Computed values

barium calcium bromide (BaCa2Br6) (P-31m), uniaxial strain ∥ [0001]: +2.4% | GGA-PBEsol | total energy per atom referenced to zero strain: 0.734 meV atom⁻¹ | σ_uniaxial (tensile > 0): 0.277 GPa
yttrium aluminum silicide (YAl2Si2) (C2/m) | LDA (VWN) | DOS within ~0.2 eV of EF: 0.580 states/eV per atom
TiSe2 (titanium diselenide) (P6_3mc) | optB88-vdW (remark: without LO-TO splitting) | top zone-centre optical mode: 299 cm-1
Ru-Ir compound RuIr (P4/nmm), using the RuNi cell parameters | MGGAC | DOS within ~0.2 eV of EF: 0.733 states/eV per atom | mean carrier speed at the Fermi energy: 7.616 10⁵ m/s
lanthanum zinc mercury silicide (La2Zn3Hg3Si2) (C2) | DFT-LDA (remark: doubtful: it includes the strain energy of another functional's geometry) | heat of formation: -0.43 eV/atom
Mg-Zr-Rh compound MgZr2Rh (P4mm), 6 GPa | HISS | lowest optical phonon frequency at Γ (imaginary shown as negative): 139.6 cm-1
BiSc3SbTe (C2/c) | r2SCAN+SOC | DOS within ~0.4 eV of EF: 0.474 states/eV per atom
Tl2Al2TeSe3 (P3m1) | r2SCAN meta-GGA | volumetric mass density: 6.783 g cm⁻³ | mean nearest-neighbour (NN) spacing: 2.804 Å | length of lattice vector a: 3.855 Å | lattice parameter c: 15.74 Å | average nearest-neighbor distance at the 3-coordinate Te site: 2.750 Å
TiS2 (titanium(IV) sulfide) (P4_2/mnm) | GFN1-xTB (tight binding) (remark: doubtful: it relaxed to a cell whose proportions differ from the given one's by over 8%) | lowest optical phonon frequency at Γ (imaginary shown as negative): 33.86 cm-1
potassium lithium selenide (KLiSe) (P-6m2) | TASK (remark: doubtful) | hole conductivity effective mass (directional harmonic mean): 1.104 m₀
WRuCu2 (I-4m2) | r2SCAN meta-GGA (remark: without LO-TO splitting) | top zone-centre optical mode: 244 cm-1
Nb2Pt (I4/mcm), at 12 GPa | HSE06 hybrid DFT | DOS within ~0.2 eV of EF: 0.669 states/eV per atom
Sc2Se3 (Immm), +1% uniaxial strain along [010] | PBEsol on HSE06 bands + spin-orbit coupling | directionally averaged electron mobility at 300 K: 85.73 cm²/Vs | μe along the stress axis at 300 K: 35.29 cm²/Vs | mean transverse electron mobility (⊥ to the loading axis, 300 K): 111.0 cm²/Vs | p-type carrier mobility at 300 K (orientational average): 150.6 cm²/Vs | μh along the stress axis at 300 K: 129.3 cm²/Vs | 300 K mobility of holes averaged over directions perpendicular to the stress: 161.2 cm²/Vs
Ta-Ir compound TaIr7 (Fm-3m) | rSCAN | heat of formation: -0.32 eV/atom
scandium gallium aluminum nitride (Sc2GaAlN4) (P4/mmm), (001) biaxial strain, ε∥ = +2.4%, ε⊥ = 0 | HSE06 hybrid DFT | calculated band gap Eg: 1.35 eV
Sc-Ag-Cu-Al compound ScAgCuAl (F-43m) | GGA-PBEsol (remark: without LO-TO splitting) | top zone-centre optical mode: 260 cm-1
BaIn2H2 (P-3m1) | r2SCAN meta-GGA | heat of formation: -0.49 eV/atom
MgO (F-43m) | PET-OMAD-S (machine-learned potential) (remark: without LO-TO splitting) | top zone-centre optical mode: 496 cm-1; vs measured: MgO (rocksalt, Fm-3m): highest zone-centre phonon 396.5 cm⁻¹ (single crystal, 295 K, infrared reflectance)
L12 Mn3Ge, uniaxial strain ∥ [001]: +1.2% | LAK (remark: doubtful) | total energy per atom referenced to zero strain: 0.172 meV atom⁻¹ | σ_uniaxial (tensile > 0): 0.402 GPa
K4H3F (I4/mmm) | GGA-PBEsol | heat of formation: -0.84 eV/atom
Zr-Ti-Pt compound ZrTiPt (P4/nmm) | PET-OMat-S (machine-learned potential) | lowest optical phonon frequency at Γ (imaginary shown as negative): 68.58 cm-1
Mg4TiAg (P4/mmm) | GGA-PBEsol (remark: doubtful) | electrical resistivity at 300 K: 20.1 μΩ cm
Ti6HfAl (P-6m2), -0.5% biaxial strain in the (0001) plane | r2SCAN+SOC | DOS within ~0.2 eV of EF: 0.811 states/eV per atom | total energy per atom referenced to zero strain: 0.603 meV atom⁻¹ | direction-averaged in-plane stress σip (positive for tension): -1.196 GPa
CrB2 (P63/mmc) | DFT-LDA | DOS within ~0.4 eV of EF: 0.392 states/eV per atom
ZrBaP2O8 (P-3m1) | HLE16 | calculated min. direct gap: 4.140 eV
niobium titanium platinum selenide (NbTiPtSe6) (P3m1) | r2SCAN+D3(BJ) | volume: 22.0 Å^3/atom
BaSi6N8O (Imm2) | r2SCAN+SOC | volume: 11.9 Å^3/atom
AgHfPO5 (C2/c) | GGA-PBEsol (remark: without LO-TO splitting) | top zone-centre optical mode: 1059 cm-1
Al3In5N4Sb4 (R3m) | GGA-PBEsol | calculated band gap Eg: 0.00 eV
AlGa2PSb2 (Imm2) | HSE06 hybrid DFT (remark: without LO-TO splitting) | top zone-centre optical mode: 385 cm-1
rubidium platinum selenide (Rb2PtSe2) (Immm), (100) biaxial strain, ε∥ = +3.6%, ε⊥ = 0 | DFT-LDA | calculated band gap Eg: 0.80 eV
LiBO2 (C2/c) | rVV10 (remark: without LO-TO splitting) | top zone-centre optical mode: 1212 cm-1